{"formula": "Ir2PtNiSi4", "sg": "Amm2", "case": "-1.2% biaxial strain in the (010) plane", "xc": "PBE", "calculated band gap [eV]": 0.00}
{"formula": "CdCl2", "sg": "No. 166", "case": "ε_[11-20] = +1%, uniaxial", "xc": "LDA", "strain energy E_s [meV atom⁻¹]": 0.266, "uniaxial tensile stress (negative in compression) [GPa]": 0.499}
{"formula": "CuGaTe2", "sg": "No. 160", "xc": "PBEsol", "ρ [g/cm3]": 5.993, "average nearest-neighbor distance [Å]": 2.547, "unit-cell parameter a [Å]": 4.249, "lattice parameter c [Å]": 20.65, "min. NN distance for Cu [Å]": 2.518, "experiment": "CuGaTe2 (chalcopyrite, I-42d): density = 5.87 g/cm³"}
{"formula": "epsilon-H2Ti", "sg": "No. 139", "case": "-1.6% (001) biaxial strain", "xc": "r²SCAN", "lowest q = 0 optical phonon frequency ν_opt (minus sign if imaginary) [1/cm]": 1108}
{"formula": "ordered Hf0.75Zr0.25O2", "sg": "No. 38", "case": "ε_[001] = +2%, uniaxial", "xc": "BLYP", "strain energy E_s [meV atom⁻¹]": 2.937, "uniaxial tensile stress (negative in compression) [GPa]": 3.826}
{"formula": "ordered In0.25Ga0.75Sb", "sg": "No. 160", "case": "in the unit cell of InAl3Sb4", "xc": "HSE03", "calculated band gap [eV]": 0.00, "experiment": "unstrained In0.25Ga0.75Sb (alloy, F-43m): band gap = 0.5 eV (polycrystal, 300 K, electrical and optical)"}
{"formula": "HfZrGe2O8", "sg": "Cm", "xc": "r²SCAN", "remark": "doubtful: it includes the strain energy of another functional's geometry", "formation energy from the elements [eV atom⁻¹]": -2.72}
{"formula": "C2In2Ti3Zr3", "sg": "No. 99", "xc": "PBEsol", "remark": "doubtful: it includes the strain energy of another functional's geometry", "E − E(P-4m2 ordering) [meV atom⁻¹]": 5.755}
{"formula": "zinc-blende HgSe", "sg": "No. 216", "case": "+1.2% (111) biaxial strain", "xc": "r²SCAN", "remark": "without LO-TO splitting", "maximum zone-center phonon frequency (no LO-TO splitting) [1/cm]": 112, "experiment": "unstrained HgSe (F-43m): highest zone-centre phonon = 133 cm⁻¹ (90 K, Raman scattering)"}
{"formula": "KO3Cl", "sg": "R3m", "case": "on the lattice of KO3Br", "xc": "r²SCAN", "conduction-band effective mass [m_e]": 1.30}
{"formula": "L12 Pt3Zn", "sg": "No. 221", "xc": "PBE", "volume [A^3/atom]": 15.2, "experiment": "volume = 14.75 Å³/atom (diffraction)"}
{"formula": "GeSi3Ti3V", "sg": "No. 6", "case": "+1% (010) biaxial strain", "xc": "PBEsol", "d_max from V to its first coordination shell [Å]": 3.139, "lattice strain Δd/d_0 of the (010) planes [%]": -0.986}
{"formula": "Al2Ga3InN6", "sg": "No. 115", "xc": "PBE+D3", "conduction-band effective mass [m_e]": 0.19}
{"formula": "AlCu", "sg": "P4/mmm", "case": "+1% biaxial strain in the (110) plane", "xc": "PBEsol", "remark": "without LO-TO splitting", "maximum zone-center phonon frequency (no LO-TO splitting) [1/cm]": 271}
{"formula": "PbSi3C3Sn", "sg": "P3m1", "case": "+1.6% biaxial strain in the (0001) plane", "xc": "optB88-vdW", "remark": "doubtful: the k-mesh, or the interpolation on it, may be too coarse", "electronic DOS in a window of about ±0.2 eV centered on the Fermi energy [states/eV per atom]": 0.220}
{"formula": "Co9TaTiW", "sg": "No. 156", "case": "ε_[0001] = +2.4%, uniaxial", "xc": "PET-OMat-S (machine-learned potential)", "strain energy E_s [meV atom⁻¹]": 8.188, "uniaxial tensile stress (negative in compression) [GPa]": 8.977}
{"formula": "Mg2STe", "sg": "P3m1", "case": "+2.4% biaxial strain in the (11-20) plane", "xc": "GW (G0W0@PBE)", "calculated band gap [eV]": 2.37}
{"formula": "Cd4S6Si", "sg": "No. 9", "case": "strained +1.5% in shear between [010] and [001]", "xc": "PBE+D3(BJ)", "calculated E_g^dir [eV]": 1.540, "experiment": "unstrained Cd4S6Si (monoclinic, Cc): band gap = 2.75 eV"}
{"formula": "AlIn2Sb3", "sg": "No. 156", "case": "ε_[11-20] = -2%, uniaxial", "xc": "PBE", "strain energy E_s [meV atom⁻¹]": 2.248, "uniaxial tensile stress (negative in compression) [GPa]": -1.130}
{"formula": "Al3Ga3In2N8", "sg": "No. 6", "case": "-3% (001) biaxial strain", "xc": "mBJ", "conduction-band effective mass [m_e]": 0.30}
{"formula": "C2NbSi", "sg": "No. 186", "case": "under 4 GPa pressure", "xc": "PBE", "volume [A^3/atom]": 12.2}
{"formula": "B2 AlCo", "xc": "PBE", "unit-cell parameter a [Å]": 2.851, "ρ [g/cm3]": 6.155, "average nearest-neighbor distance [Å]": 2.469, "experiment": "a = 2.86 Å, density = 6.14 g/cm³ (B2, from lattice parameters)"}
{"formula": "MgO4S", "sg": "No. 82", "xc": "MACE-MPA-0 (machine-learned potential)", "volume [A^3/atom]": 17.9, "experiment": "MgO4S (Pnma): volume = 11.30 Å³/atom (4 K, diffraction)"}
{"formula": "SrFe2PbO6", "sg": "P4/mmm", "xc": "PBEsol", "magnetic moment [μ_B/atom]": 0.73}
{"formula": "Cu2GaInO4", "sg": "No. 164", "case": "ε_[0001] = +0.5%, uniaxial", "xc": "GW (G0W0@PBE)", "calculated E_g^dir [eV]": 2.208}
{"formula": "Hf2MoO8Zr", "sg": "No. 25", "xc": "PBEsol", "calculated band gap [eV]": 0.33}
{"formula": "In3PAs2", "sg": "P3m1", "case": "+3% biaxial strain in the (0001) plane, other dimensions held", "xc": "SCAN", "remark": "doubtful: the gap is so narrow that the bands may be crossed or inverted", "calculated band gap [eV]": 0.03, "experiment": "unstrained In3PAs2 (alloy, F-43m): band gap = 0.7 eV (0 K, transmission edge and photoluminescence)"}
{"formula": "AgCl2Na", "sg": "No. 166", "xc": "HSE06@PBE", "calculated band gap [eV]": 4.05}
{"formula": "CTaTiV", "sg": "No. 160", "xc": "MACE-MPA-0 (machine-learned potential)", "volume [A^3/atom]": 13.9}
{"formula": "tetragonal Cl5CsPb2", "case": "in the unit cell of CsPb2Br5", "xc": "LDA", "average nearest-neighbor distance [Å]": 2.902, "first-shell ⟨d⟩ at the Cl site [Å]": 2.913}
{"formula": "HfO2S3SeZr", "case": "freestanding sheet, strained +2% along both in-plane axes", "xc": "HSEsol", "calculated band gap [eV]": 2.51}
{"formula": "N2ScY", "sg": "No. 123", "xc": "WC", "remark": "without LO-TO splitting", "maximum zone-center phonon frequency (no LO-TO splitting) [1/cm]": 527}